Formula & Space group & Case & Functional & Result & experiment \\
\hline
MnCu3 & Pm-3m & - & r2SCAN & volume 12.4 Å³ per atom & - \\
ThWB4 & Cmmm & (221) surface & r2SCAN & surface energy 2.34 J/m² & - \\
thorium oxytelluride & P4/nmm & - & r2SCAN+rVV10 & volume 21.7 Å³ per atom & volume = 21.27 Å³/atom (100 K, diffraction) \\
Ba$_{3}$Lu$_{2}$O$_{6}$ & I4/mmm & - & HSE06 & calculated least direct gap 3.89 eV; calculated band gap with spin-orbit coupling 3.89 eV; density 7.18 g/cm³; energy above competing phases 21 meV/atom & - \\